Calculated properties

Formula	Space group	observed	Method	Result
CrSnF4	C2/c	-	r2SCAN+U	hole mass (along b) 7.4 m_e; hole mass (along c) 15 m_e
RaFe2Se4	I4/m	-	r2SCAN+rVV10	hole mass (in the ab plane) 3.3 m_e; hole mass (along c) 0.72 m_e
GaCa$_{2}$F$_{7}$	No. 62	-	DFT-r2SCAN	hole mass (along a) 6.3 m_e; hole mass (along b) 46 m_e; hole mass (along c) 48 m_e
Ga$_{2}$InBa$_{3}$O$_{8}$	No. 12	-	DFT-r2SCAN	hole mass (along b) 1.0 m_e; hole mass (at 7° from a) 3.9 m_e; hole mass (at 7° from the normal to the ab plane) 20 m_e
RuNaKF$_{6}$	No. 163	-	DFT-r2SCAN	hole mass (in the ab plane) 44 m_e
SnAg$_{2}$SrSe$_{4}$	No. 23	-	r2SCAN+rVV10	hole mass (along b) 0.25 m_e; hole mass (along a) 0.29 m_e; hole mass (along c) 0.87 m_e
PdLiCsF$_{6}$	No. 149	-	DFT-r2SCAN	hole mass (in the ab plane) 13 m_e; hole mass (along c) 17 m_e
InTe	No. 160	InTe (I4/mcm): hole mass 0.2 m_e (in the basal plane, ARPES), hole mass 2 m_e (along c, ARPES)	r2SCAN+rVV10	hole mass (in the ab plane) 0.99 m_e; hole mass (along c) 0.097 m_e
Pr$_{3}$Si$_{2}$S$_{8}$Cl	No. 15	-	DFT-r2SCAN	hole mass (at 5° from a) 1.5 m_e; hole mass (along b) 2.9 m_e; hole mass (at 5° from the normal to the ab plane) 4.8 m_e
BaIn2Se4	Fddd	-	r2SCAN+rVV10	hole mass (along c) 1.0 m_e; hole mass (along a) 1.1 m_e; hole mass (along b) 2.9 m_e
RuKRb$_{2}$OF$_{5}$	No. 107	-	DFT-r2SCAN	hole mass (in the ab plane) 13 m_e
RbAlBP$_{2}$O$_{9}$H	No. 14	-	DFT-r2SCAN	hole mass (along c) 2.2 m_e
BaSrNI	R-3m	-	r2SCAN+rVV10	hole mass (in the ab plane) 4.0 m_e
Mg14ZnCrO16	Pmmm	-	r2SCAN+U	hole mass (along c) 1.4 m_e; hole mass (along a) 1.5 m_e
La2CrN4	Pnma	-	DFT-r2SCAN	hole mass (along a) 1.1 m_e; hole mass (along c) 1.2 m_e; hole mass (along b) 3.7 m_e
PbTlI$_{3}$	No. 63	-	r2SCAN+rVV10	hole mass (along c) 0.62 m_e; hole mass (along a) 0.76 m_e; hole mass (along b) 1.0 m_e
GaNaF$_{4}$	No. 60	-	DFT-r2SCAN	hole mass (along b) 2.4 m_e; hole mass (along a) 8.7 m_e
K3BiAs6Se12	P-3	-	r2SCAN+rVV10	hole mass (in the ab plane) 2.5 m_e; hole mass (along c) 0.65 m_e
Mo$_{2}$TbKO$_{8}$	No. 60	-	DFT-r2SCAN	hole mass (along c) 2.1 m_e; hole mass (along a) 3.2 m_e
Ca$_{3}$Se$_{2}$O$_{6}$Cl$_{2}$	No. 5	-	DFT-r2SCAN	hole mass (along c) 1.6 m_e; hole mass (along b) 16 m_e
Na4GeO3	Cc	-	DFT-r2SCAN	hole mass (along b) 1.2 m_e; hole mass (at 5° from [101]) 2.3 m_e; hole mass (at 6° from [10−1]) 6.9 m_e
AgNa$_{3}$S$_{2}$	No. 72	-	DFT-r2SCAN	hole mass (along b) 1.4 m_e; hole mass (along a) 1.5 m_e; hole mass (along c) 1.9 m_e
triclinic Mo$_{2}$Ag$_{2}$O$_{7}$	-	-	DFT-r2SCAN	hole mass (at 36° from a) 2.0 m_e; hole mass (at 35° from the normal to the ab plane) 4.1 m_e; hole mass (at 18° from b) 7.4 m_e
ZnCaBaF$_{6}$	No. 74	-	DFT-r2SCAN	hole mass (along c) 1.1 m_e; hole mass (along b) 2.1 m_e
YPm$_{3}$Tl$_{4}$S$_{8}$	No. 166	-	r2SCAN+rVV10	hole mass (in the ab plane) 0.53 m_e; hole mass (along c) 0.22 m_e
C$_{18}$H$_{13}$ClN$_{2}$O	No. 2	-	r2SCAN+rVV10	hole mass (at 18° from [110]) 4.4 m_e; hole mass (at 36° from [1−10]) 6.6 m_e; hole mass (normal to the ab plane) 27 m_e
CdOHF	No. 19	-	DFT-r2SCAN	hole mass (along c) 2.9 m_e; hole mass (along b) 4.0 m_e; hole mass (along a) 4.5 m_e
RaPuCl6	R-3	-	r2SCAN+rVV10	hole mass (in the ab plane) 28 m_e; hole mass (along c) 6.1 m_e
C16H19NO4	P21	-	r2SCAN+rVV10	hole mass (along b) 20 m_e; hole mass (at 7° from a) 44 m_e
RbTlB2Cl8	P-3	-	r2SCAN+rVV10	hole mass (in the ab plane) 3.2 m_e
InV9S12	R-3	-	DFT-r2SCAN	hole mass (in the ab plane) 3.8 m_e; hole mass (along c) 8.0 m_e
C$_{15}$H$_{14}$O$_{4}$S	No. 2	-	r2SCAN+rVV10	hole mass (along a) 1.3 m_e